* NaLiAl2Se4(110) (space group #20), 13.2 Å slab: HSE06@PBE ionization energy 6.12 eV
* InSb3S3Te3, sheet: HSE06@PBE (remark: doubtful) ionization energy 5.72 eV
* InGa2AlP4(010) (space group #8), 7.9 Å slab: PBE+D3(BJ) ionization energy 5.47 eV
* InTe, sheet: GGA-PBEsol ionization energy 5.48 eV
* Cs2NaFeF6(110) (space group #225), 9.2 Å slab: GGA-PBEsol ionization energy 5.71 eV
* Ge3Si(11-20) (space group #160), hydrogen-terminated film, 7.9 Å thick: HSE06@PBE ionization energy 4.81 eV
* BiSb3S3Te3, neutral missing sulfur atom (next to 1 Bi and 2 Sb) in a sheet, cell size N_atoms = 20: GGA-PBE (remark: doubtful) ionization energy 4.25 eV
* rutile (TiO2), (110) slab, 6.4 Å slab: rVV10 ionization energy 7.62 eV; vs expt.: ionisation energy 7.67 eV (single crystal, (110) face, UPS work function plus XPS valence-band edge)
* SnSi3C4 (space group P3m1), (11-20) surface, 8.0 Å film: r2SCAN meta-GGA ionization energy 5.18 eV
* InAl2P3(100) (space group #44), 8.0 Å slab: HSE06@PBE ionization energy 6.08 eV
* 4H-SiC(10-10) (space group #186), hydrogen-terminated film, 8.0 Å thick: HSEsol ionization energy 5.61 eV
* In3Al2As2Sb3(100) (space group #44), 4.4 Å slab: r2SCAN meta-GGA ionization energy 5.03 eV
* orthorhombic Cu2GeSe3(100) (space group #44), 4.0 Å slab: r2SCAN meta-GGA ionization energy 4.90 eV
* B2CSe (space group R3m), sheet, 3 layers: GGA-PBE ionization energy 3.84 eV
* WZ InP(10-10), 10.7 Å slab: PBE+D3 ionization energy 5.02 eV; vs expt.: InP (F-43m): ionisation energy 5.7 eV (sum of gap and electron affinity)
* CdZnSe2 (space group R3m), (11-20) surface, 6.2 Å film: HSE06@PBE ionization energy 6.25 eV
* SnO2 (space group P3121), (0001) surface, 6.3 Å film: GGA-PBEsol ionization energy 7.79 eV; vs expt.: SnO2 (rutile, P42/mnm): ionisation energy 8.5 eV
* orthorhombic GeSe, sheet, 2-layer: HSE06@PBE ionization energy 4.79 eV; vs expt.: GeSe (orthorhombic layered, Pnma): ionisation energy 5.48 eV (XPS)
* Al4TeSeS2, sheet: GGA-PBEsol (remark: doubtful) ionization energy 5.45 eV
* Li2AgBr3(010) (space group #12), 6.0 Å slab: PBE+D3 ionization energy 6.08 eV
* In3Ga5Se8 (space group #8), sheet, 2-layer: PBE0@PBE (remark: doubtful) ionization energy 6.19 eV
* wurtzite CdS(11-20), 10.5 Å slab: PW91 ionization energy 6.12 eV; vs expt.: CdS (P63mc): ionisation energy 7.26 eV (photoemission)
* W2S3Se (space group #6), sheet, 1L nanosheet: rev-vdW-DF2 (remark: doubtful) ionization energy 5.33 eV
* Ge2Sc2Se5 (space group #164), sheet, 2-layer: DFT-LDA ionization energy 6.06 eV